CaRuO₄ (No. 141), Os_Ru, 1 in 8 / HSE06 / computed max. energy gap near EF 1.852 eV / computed energy separation between the highest filled and lowest empty states 1.852 eV / total spin moment per cell 0.000 μB / max. atomic spin moment ms 0.928 μB
WMo, film, in (111) orientation,, about 7 Å thick / r2SCAN / E_vac − EF 4.25 eV
Mg₂FeO₄ (No. 141), neutral Nᵢ, 28-atom cell, from the pure elements / PBEsol / energy of formation 2.12 eV
AgCu (No. 166), Ir_Cu, 1 in 16 / r2SCAN / DOS near EF (about ±0.4 eV) 0.289 states/eV per atom
gamma TiAl, In_Ti, 1 in 16 / HSE06 (remark: doubtful: it includes the strain energy of another functional's geometry) / substitutional energy 0.99 eV
ScTi₂Co₃ (No. 123) / r2SCAN / mean atomic volume 14.1 A^3/atom
Sr₂SnO₄ (No. 64) / PBEsol / cell parameter a 5.709 Å / cell parameter along the b axis 12.40 Å / c-axis lattice parameter 5.836 Å
Mg₂MnO₃ (No. 12) / r2SCANh / computed max. energy gap near EF 3.800 eV / computed energy separation between the highest filled and lowest empty states 3.800 eV / max. atomic spin moment ms 4.400 μB
Zr₂N₂Se (No. 194) / r2SCAN / cell parameter a 3.655 Å / c-axis lattice parameter 13.26 Å / ρ 6.269 g/cm3 / average nearest-neighbour interatomic distance 2.306 Å / average distance from Se to its 12 nearest neighbors 3.071 Å; vs measured: a = 3.64, c = 13.164 Å
thortveitite-type Sc₂Ge₂O₇, (110) surface, 5.1 Å film / HSE06 / computed min. direct gap 5.600 eV
Pb₄S₃Se (No. 65), P_S (site 3 of 3), 1 in 12 / LDA / substitutional energy 1.72 eV
Ba₂Sr₂O₃ (No. 35) / MACE-MPA-0 (machine-learned potential) / mean atomic volume 30.1 A^3/atom
Cd₂Hg₂SeTe₃ (No. 25), Br_Te (site 1 of 2), 1 in 12 / r2SCAN / cell parameter a 4.570 Å / cell parameter along the b axis 9.188 Å / c-axis lattice parameter 6.494 Å / mean distance between the dopant and its 4 nearest neighbours 3.063 Å / relative change in mean atomic volume 1.106 %
Hf₂Co₁₂Si₇ (No. 174), Ir_Co (4-fold site), 1 in 24 / HSE06 / computed energy separation between the highest filled and lowest empty states 0.000 eV
CdSnAsSb (R3m) / optB86b-vdW (remark: doubtful: it includes the strain energy of another functional's geometry) / formation energy per atom -0.02 eV per atom
La₂Zr₂O₅Te₂ (No. 139) / PBEsol / mean atomic volume 19.9 A^3/atom
ZrO₂ (No. 137) / MS2 / computed band-gap energy 4.49 eV; vs measured: band gap = 5.8 eV (tetragonal)
CsRbCd2P2 (P-3m1) / HISS / computed band-gap energy 1.24 eV
Au₈Al (No. 139), (101) surface, 10.8 Å film / PBEsol / DOS near EF (about ±0.2 eV) 0.352 states/eV per atom
RhCo (No. 141), (101) surface, 13.0 Å film / HSE12s / DOS near EF (about ±0.2 eV) 0.360 states/eV per atom / spin polarization near EF -30.17 % / max. atomic spin moment ms 2.637 μB
Hg2SSe (I-42d), As substituting for Se, 1 in 10 / PBEsol / substitutional energy 1.21 eV
Mg14YMn (P-6m2), Li substituting for Mg (next to 12 Mg), 1 in 42 / WC / DOS near EF (about ±0.4 eV) 0.550 states/eV per atom / spin polarization near EF -17.12 % / total spin moment per cell 13.07 μB / max. atomic spin moment ms 4.092 μB
LaAu₄ZnAl₂ (No. 166), neutral Al_Au (4-fold site), 32-atom cell, from the pure elements / optB88-vdW (remark: doubtful: it includes the strain energy of another functional's geometry) / energy of formation 0.96 eV
V₂MoFe (No. 225), (110) surface, 6.2 Å film / PBEsol / surface formation energy 3.19 J m-2
Ti₅C₃P₂ (No. 166), neutral V_Ti (site 2 of 3), 40-atom cell, from the pure elements / PET-OMat-S (machine-learned potential) / energy of formation 5.27 eV
Ta₃MnRu₂ (No. 123) / r2SCAN / mean atomic volume 15.2 A^3/atom
Y3PTe2 (P-3m1), (10-10) surface, 10.7 Å film / SCAN+rVV10 (remark: doubtful: it includes the strain energy of another functional's geometry) / surface formation energy 1.21 J m-2
Ti₂Si₃ (No. 69), Sb_Si (site 1 of 2), 1 in 18 / HSE06 / substitutional energy 0.60 eV
MgAl₂Se₄, Ge_Al in a sheet, 1 in 8 / r2SCAN / substitutional energy 2.59 eV
PtNi₂ (No. 63), (001) surface, 9.2 Å film / PBEsol / E_vac − EF 5.30 eV
Pb₆STeSe₄ (No. 8) / r2SCAN / formation energy per atom -0.64 eV per atom
TlMnAlF₆ (No. 149), Cl_F, 1 in 18 / r2SCAN / total spin moment per cell 15 μB / max. atomic spin moment ms 4.425 μB